Simulation summary

Within DFT (PBE), Ba2ZrPbO6 (space group P4/mmm) is found to have a compression modulus of 126 GPa. Within DFT (PBEsol), Ag3Sb (space group Pmm2) is found to have a compression modulus of 95 GPa. Within DFT (PBEsol), CuAlO2 (space group I-42d) (+1.6% biaxial strain in the (001) plane) is found to have an a-axis lattice constant of 4.586 Å, a c-axis length of 8.346 Å, a crystal density of 4.637 g/cc, a mean nearest-neighbour distance of 1.859 Å, a shortest center-to-vertex distance in the O coordination polyhedron of 1.777 Å and a distance from O to its farthest first-shell neighbor of 1.777 Å. Experimentally, unstrained CuAlO2 (delafossite, R-3m) has a density of 5.06 g/cm³. tetragonal K2SnBr6 (-2.4% biaxial strain in the (001) plane) was studied in DFT (PBE), where its calculated lowest direct bandgap equals 1.634 eV. Within r²SCAN+D3(BJ), a 2D sheet of Bi2S3 is found to have an ionisation energy of 6.1 eV. Within DFT (PBEsol), YGaO3 (space group C2/m) is found to have a volume per atom of 13 Å3/atom. Within GLLB-SC, Cd2HgS2Se (space group P3m1) is found to have a me* of 0.07 m0. Ti3Ni3Ga2B (space group Amm2) was studied in PET-OMat-S (machine-learned potential), where its volume per atom equals 13 Å3/atom. Within PBEsol+D3, ordered In0.2Ga0.8P0.2As0.8 (space group Cm) is found to have a ΔHf of -0.3 eV atom⁻¹. Within PET-OMat-S+D3(BJ) (machine-learned potential), InB3N3P (space group Pmm2) is found to have a lowest ω_opt(Γ) (< 0 if imaginary) of -109.3 cm⁻¹. Within DFT (PBEsol), AlAg (space group C2/m) is found to have a crystal density of 6.576 g/cc, a mean nearest-neighbour distance of 2.611 Å, an a-axis lattice constant of 12.79 Å, a b-axis lattice constant of 4.321 Å, a c-axis length of 7.424 Å and a conventional unit-cell parameter β of 123.9 deg. WMo (space group Cmmm) (+1% uniaxial strain along [001]) was studied in DFT (PBE) (remark: without LO-TO splitting), where its highest optical phonon frequency at Γ equals 235 cm⁻¹. AgGaSSe (space group P3m1) (on the lattice of InGaSSe) was studied in r²SCAN+D3(BJ)-ATM, where its calculated band-gap energy equals 0.0 eV. Experiment gives AgGaSSe (alloy, I-42d) a band gap of 2.33 eV (nanostructure, UV-vis absorption edge extrapolation). Within rSCAN, Cd2PI (space group P3m1) is found to have a calculated band-gap energy of 0.3 eV. CrGaO3 (space group R32) (+2.25% biaxial strain in the (0001) plane) was studied in DFT (PBE), where its magnetic moment equals 0.0 μB per atom. Within DFT (PBE), Ge8SiC (space group Imm2) is found to have a ΔHf of 0.3 eV atom⁻¹. Within PBE+U, Rb4CdNi3F12 (space group R-3m) is found to have a highest spin magnetic moment among all atomic sites of 1.830 μ_B. Within MACE-MPA-0 (machine-learned potential), NiSi (space group Cmmm) is found to have a volume per atom of 11 Å3/atom. In experiments on NiSi (Pnma), the volume is 12.15 Å³/atom (diffraction). ordered PtNiGe0.5Si1.5 (space group P4mm) (+1% biaxial strain in the (001) plane) was studied in DFT (LDA), where its electronic DOS in a window of about ±0.2 eV centered on the Fermi energy equals 0.277 states/eV per atom. NbW2Ge3Si3 (space group I4mm) (-1% biaxial strain in the (100) plane) was studied in r²SCAN+rVV10, where its calculated band-gap energy equals 0.0 eV. Within PBE0@PBE, ordered Zn2Ge0.5Si0.5O4 (space group I-4) is found to have a calculated lowest direct bandgap of 5.122 eV. Within LDA (VWN), Co3Pd (space group Imm2) (no spin) is found to have an electronic DOS in a window of about ±0.4 eV centered on the Fermi energy of 2.536 states/eV per atom. AgSbTeSe (space group R3m) was studied in PET-OMAD-S (machine-learned potential), where its volume per atom equals 25 Å3/atom. In3NPAs (space group P3m1) (+4.5% biaxial strain in the (0001) plane, other dimensions held) was studied in PET-OMAD-S (machine-learned potential), where its strain energy per atom equals 40.83 meV/atom and its ⟨σ∥⟩ (tension positive) equals 5.808 GPa.